Calculated properties

Q: What does HSE06 give for ordered K0.5Na0.5AgSe (P-3m1, trigonal)?
A: The length of lattice vector a is 4.536 angstrom, the c lattice constant is 8.468 angstrom, the mass per unit volume is 4.797 g/cc and the average nearest-neighbor distance is 2.857 angstrom.

Q: What does r²SCAN+D3(BJ) give for ZrTiSnS6 (Cm)?
A: The length of lattice vector a is 13.19 angstrom, the lattice parameter b is 3.581 angstrom, the c lattice constant is 8.654 angstrom, the mass per unit volume is 3.794 g/cc, the average nearest-neighbor distance is 2.472 angstrom and the conventional unit cell angle β is 105.4 °.

Task: estimate the PBEsol result for BiTeS (C2/m, monoclinic) (+2.4% axial strain in the [010] direction).
Answer: length of lattice vector a 14.90 angstrom, lattice parameter b 4.346 angstrom, c lattice constant 5.662 angstrom, mass per unit volume 6.714 g/cc, average nearest-neighbor distance 2.728 angstrom and shortest S nearest-neighbour distance 2.689 angstrom

Task: estimate the r²SCAN result for Ca3GaO (Pm-3m, cubic).
Answer: length of lattice vector a 4.769 angstrom, mass per unit volume 3.153 g/cc, average nearest-neighbor distance 2.582 angstrom and average distance from Ga to its 12 nearest neighbors 3.372 angstrom

Q: What does r²SCAN give for GaBP2 (P3m1, trigonal) (-1% axial strain in the [1-100] direction)?
A: The length of lattice vector a is 3.482 angstrom, the c lattice constant is 5.925 angstrom, the mass per unit volume is 3.779 g/cc, the average nearest-neighbor distance is 2.075 angstrom, the shortest B nearest-neighbour distance is 1.979 angstrom and the maximum first-shell B–neighbour separation r_max is 2.116 angstrom.

Q: What does PBEsol give for Ra2SrS3 (Immm)?
A: The length of lattice vector a is 4.461 angstrom, the lattice parameter b is 6.378 angstrom, the c lattice constant is 13.51 angstrom, the mass per unit volume is 5.494 g/cc, the average nearest-neighbor distance is 3.110 angstrom and the average distance from S to its 6 nearest neighbors is 3.178 angstrom.

Task: estimate the HSE06 result for Rb2MnI4 (I4/mmm, tetragonal) ((001) biaxial strain, ε = -2.25%).
Answer: length of lattice vector a 5.709 angstrom, c lattice constant 18.48 angstrom, mass per unit volume 4.044 g/cc, average nearest-neighbor distance 3.121 angstrom, shortest Rb nearest-neighbour distance 3.705 angstrom and maximum first-shell Rb–neighbour separation r_max 4.051 angstrom

Q: What does r²SCAN give for Sc2Si3 (Fdd2, orthorhombic)?
A: The length of lattice vector a is 9.017 angstrom, the lattice parameter b is 13.71 angstrom, the c lattice constant is 5.339 angstrom, the mass per unit volume is 3.504 g/cc and the average nearest-neighbor distance is 2.580 angstrom.

Task: estimate the r²SCAN result for Co2NiSi3P6 (C2, monoclinic) ((010) biaxial strain, ε = -2.4%).
Answer: length of lattice vector a 11.52 angstrom, lattice parameter b 5.129 angstrom, c lattice constant 7.131 angstrom, mass per unit volume 3.800 g/cc, average nearest-neighbor distance 2.165 angstrom and shortest Ni nearest-neighbour distance 2.164 angstrom

Task: estimate the r²SCAN result for Li2KI3 (P-4m2) (at 4 GPa).
Answer: length of lattice vector a 4.133 angstrom, c lattice constant 10.34 angstrom, mass per unit volume 4.077 g/cc, average nearest-neighbor distance 2.767 angstrom and ⟨d⟩ from the K site to its 8 NNs 3.512 angstrom

Q: What does r²SCAN give for titanium monosulfide (P-6m2, hexagonal)?
A: The length of lattice vector a is 3.266 angstrom, the c lattice constant is 3.211 angstrom, the mass per unit volume is 4.473 g/cc and the average nearest-neighbor distance is 2.477 angstrom.
Experiment gives TiS (P-6m2) a = 3.287, c = 3.21 Å (powder). Experiment gives TiS (P63/mmc) a density of 4.57 g/cm³ (x-ray).

Task: estimate the r²SCAN+rVV10 result for zinc molybdate (I41/a, tetragonal).
Answer: length of lattice vector a 4.794 angstrom, mass per unit volume 5.704 g/cc and average nearest-neighbor distance 1.829 angstrom
In experiments on ZnMoO4 (P-1), the density is 4.34 g/cm³.

Task: estimate the HSE06 result for ordered Si0.5Ge0.5 (P3m1, trigonal).
Answer: length of lattice vector a 3.919 angstrom, c lattice constant 16.07 angstrom, mass per unit volume 3.913 g/cc, average nearest-neighbor distance 2.401 angstrom, shortest Ge nearest-neighbour distance 2.401 angstrom and maximum first-shell Ge–neighbour separation r_max 2.418 angstrom

Q: What does HSE06 give for YScGe2O7 (C2, monoclinic) ((001) biaxial strain, ε = -1.6%)?
A: The length of lattice vector a is 6.685 angstrom, the lattice parameter b is 8.719 angstrom, the c lattice constant is 4.969 angstrom, the mass per unit volume is 4.572 g/cc, the average nearest-neighbor distance is 1.815 angstrom and the shortest O nearest-neighbour distance is 1.740 angstrom.

Q: What does HSE06 give for ordered In0.75Al0.25P0.25As0.75 (R3m, rhombohedral) (+3% axial strain in the [1-100] direction)?
A: The length of lattice vector a is 4.291 angstrom, the c lattice constant is 41.02 angstrom, the mass per unit volume is 4.874 g/cc, the average nearest-neighbor distance is 2.546 angstrom, the shortest In nearest-neighbour distance is 2.554 angstrom and the maximum first-shell In–neighbour separation r_max is 2.653 angstrom.

Q: What does r²SCAN give for MgZn2Te3 (P-4m2, tetragonal)?
A: The length of lattice vector a is 4.392 angstrom, the c lattice constant is 18.80 angstrom, the mass per unit volume is 4.924 g/cc and the average nearest-neighbor distance is 2.689 angstrom.

Q: What does HSE06 give for Ba3SrAg4Se6 (Cm) (-0.5% biaxial strain in the (100) plane)?
A: The length of lattice vector a is 16.29 angstrom, the lattice parameter b is 4.374 angstrom, the c lattice constant is 12.89 angstrom, the mass per unit volume is 5.983 g/cc, the average nearest-neighbor distance is 2.863 angstrom and the shortest Sr nearest-neighbour distance is 3.099 angstrom.

Q: What does HSE06 give for InGaS2Se (Cm, monoclinic) ((001) biaxial strain, ε = +2.25%)?
A: The length of lattice vector a is 13.48 angstrom, the lattice parameter b is 3.920 angstrom, the c lattice constant is 5.512 angstrom, the mass per unit volume is 4.133 g/cc, the average nearest-neighbor distance is 2.374 angstrom and the shortest S nearest-neighbour distance is 2.328 angstrom.

Task: estimate the PBEsol result for ordered CuGaS0.5Se1.5 (C2, monoclinic).
Answer: length of lattice vector a 12.20 angstrom, lattice parameter b 5.502 angstrom, c lattice constant 5.488 angstrom, mass per unit volume 5.392 g/cc, average nearest-neighbor distance 2.317 angstrom and conventional unit cell angle β 116.4 °

Q: What does r²SCAN give for Nb10SnPb (C2/m, monoclinic)?
A: The length of lattice vector a is 9.301 angstrom, the lattice parameter b is 6.979 angstrom, the c lattice constant is 7.291 angstrom, the mass per unit volume is 9.292 g/cc, the average nearest-neighbor distance is 2.844 angstrom and the conventional unit cell angle β is 108.6 °.

Q: What does r²SCAN give for Ba3Ta2O8 (R-3m)?
A: The length of lattice vector a is 6.074 angstrom, the c lattice constant is 21.34 angstrom, the mass per unit volume is 6.590 g/cc and the average nearest-neighbor distance is 2.031 angstrom.

Q: What does r²SCAN give for Hf2ZnN (Cmcm)?
A: The length of lattice vector a is 3.223 angstrom, the lattice parameter b is 16.98 angstrom, the c lattice constant is 4.375 angstrom, the mass per unit volume is 12.11 g/cc and the average nearest-neighbor distance is 2.294 angstrom.

Task: estimate the r²SCAN result for MgYPdAu (F-43m, cubic).
Answer: length of lattice vector a 6.806 angstrom, mass per unit volume 8.776 g/cc and average nearest-neighbor distance 2.947 angstrom

Q: What does r²SCAN give for IGZO (Imma, orthorhombic)?
A: The length of lattice vector a is 6.029 angstrom, the lattice parameter b is 6.185 angstrom, the c lattice constant is 8.640 angstrom, the mass per unit volume is 6.472 g/cc and the average nearest-neighbor distance is 2.019 angstrom.
In experiments on InGaZnO4 (amorphous), the density is 5.9 g/cm³ (film, X-ray reflectivity).